According to DFT (PBE), hexagonal diamond tin (-3% biaxial strain parallel to (11-20), zero out-of-plane strain) has a density of states within about 0.2 eV of the Fermi energy of 0.048 states/eV per atom, a strain-induced change in total energy of 20.01 meV per atom and a mean in-plane stress σ_∥ (positive = tensile) of -3.049 GPa.
At the DFT (PBE) level, Cu3TeS3Cl [R3m] (+1% biaxial strain in the (11-20) plane) (remark: doubtful) shows a total (electronic + ionic) dielectric constant of 13.6.
At the PBE+D3(BJ) level, WMo3S8 [Pmm2] (+1.5% biaxial strain in the (010) plane) shows a longest W bond length in the first coordination shell of 2.415 Å and a strain perpendicular to the (010) plane of -0.499 %.
According to DFT (PBE), AuCu3Sn4 [C2/m, No. 12] (ε_biax = -0.75% in the (001) plane) has a density of states within about 0.2 eV of the Fermi energy of 0.310 states/eV per atom, a strain-induced change in total energy of 0.955 meV per atom and a mean in-plane stress σ_∥ (positive = tensile) of -0.989 GPa.
At the DFT-LDA level, YScN2 [P4/mmm, No. 123] shows a lowest optical phonon frequency at Γ (imaginary shown as negative) of -138.0 1/cm.
According to r2SCAN meta-GGA, HfV3O8 [C222, No. 21] has an E_form of -2.89 eV/atom.
At the WC level, HfTa2ZrSi4 [Pmm2, No. 25] shows a density of states within about 0.2 eV of the Fermi energy of 0.467 states/eV per atom.
At the DFT (PBEsol) level, BaMnPAs [I4/mmm, No. 139] (ε_biax = -1.6% in the (110) plane) shows a unit-cell edge length a of 3.903 Å, a c-axis lattice parameter of 22.72 Å, a theoretical density of 5.725 g/cc, a ⟨d_NN⟩ of 2.657 Å, a shortest Ba nearest-neighbour distance of 3.261 Å and a longest Ba bond length in the first coordination shell of 3.903 Å.
As measured, InTe (Fm-3m) has a volume of 29.22 Å³/atom (diffraction). According to SevenNet-0+D3(BJ) (machine-learned potential), indium monotelluride [P63/mmc, No. 194] has a volume per atom of 35.6 A^3/atom.
According to PBE+D3(BJ), Hf3TiS8 [P2/m] has a bulk elastic modulus of 42 GPa.
According to CHGNet 0.3.0 (machine-learned potential), SrAl2TiO6 [P4/mmm] has a volume per atom of 10.1 A^3/atom.
According to DFT (PBE), Hf2TaNbC4 [C2/m] (-1.5% biaxial strain in the (001) plane) has a calculated band gap of 0.00 eV.